Calculated properties

1. Ba4Cu3Ge20 [Pm-3n]: r2SCAN meta-GGA volume 22.6 Å³/atom; vs experiment: volume 22.53 Å³/atom (diffraction)
2. Ag2VI3O11 [No. 61]: r2SCAN0 volume 14.3 Å³/atom
3. AuCl3 [P21/c]: BEEF-vdW volume 31.5 Å³/atom; vs experiment: volume 26.81 Å³/atom (diffraction)
4. calcium ferrite-type SrIn2O4: revPBE volume 14.1 Å³/atom; vs experiment: volume 13.10 Å³/atom (diffraction)
5. Fe2MnGa [No. 225]: revPBE+D3 volume 11.2 Å³/atom
6. Pb2Nb2O3(SeO3)4 [No. 15]: HSE06+D3 volume 15.2 Å³/atom; vs experiment: volume 15.45 Å³/atom (293 K, diffraction)
7. vysotskite (PdS) [No. 84]: SCAN volume 17.2 Å³/atom; vs experiment: volume 17.08 Å³/atom (diffraction)
8. Pd3Pb [No. 221]: MS2 volume 16.4 Å³/atom; vs experiment: volume 16.16 Å³/atom (diffraction)
9. IrS2 [No. 62]: r2SCAN+rVV10 volume 16.6 Å³/atom; vs experiment: volume 16.54 Å³/atom (diffraction)
10. Zr2Ag [No. 139]: DFT (PBE) volume 21.5 Å³/atom; vs experiment: volume 21.08 Å³/atom (diffraction)
11. CaTa2O6 [Pnma]: r2SCAN meta-GGA volume 12.4 Å³/atom; vs experiment: volume 12.41 Å³/atom (diffraction)
12. CsCl-type ScRu: RPBE volume 17.0 Å³/atom; vs experiment: volume 16.43 Å³/atom (diffraction)
13. Ba2GdInTe5 [No. 36]: PBE+D3 volume 35.4 Å³/atom; vs experiment: volume 35.32 Å³/atom (153 K, diffraction)
14. K3SmGa3B12S12I [P6322]: rev-vdW-DF2 volume 20.8 Å³/atom; vs experiment: volume 21.05 Å³/atom (293 K, diffraction)
15. WCl6 [No. 148]: vdW-DF2 volume 27.6 Å³/atom; vs experiment: volume 25.50 Å³/atom (diffraction)
16. NaH3Se2O6 [No. 14]: LAK volume 11.9 Å³/atom